SrZnSnS4 (#40) by r2SCAN+rVV10 => density 3.86 g/cm³, energy above competing phases 28 meV/atom, cohesive energy 3.98 eV/atom; vs expt.: SrZnSnS4 (orthorhombic, Fdd2): density 3.854 g/cm³ (calculated from X-ray cell)
Nb3Te4 (#176) by r2SCAN+rVV10 => density 7.20 g/cm³, energy above competing phases -33 meV/atom, cohesive energy 4.89 eV/atom, states at Fermi level 0.48 per eV per atom
Na3Hg2 (#136) by DFT-r2SCAN => density 5.68 g/cm³, energy above competing phases -9 meV/atom, cohesive energy 1.06 eV/atom, states at Fermi level 0.35 per eV per atom; vs expt.: density 5.66 g/cm³ (Na3Hg2 type, X-ray density from lattice parameters)
epsilon-gallium monoselenide by DFT-HSE06 => volume 27.4 Å³/atom; vs expt.: volume 24.14 Å³/atom (diffraction)
NaMgBN2 (#129) by DFT-r2SCAN => net moment 0.00 μB/atom
NaPd2H2 (#139) by DFT-r2SCAN => net moment 0.00 μB/atom
ZnInSbTe (R3m) by r2SCAN+rVV10 => energy of formation -0.32 eV/atom
LuPd2Au (#119) by DFT-PBEsol => volume 16.9 Å³/atom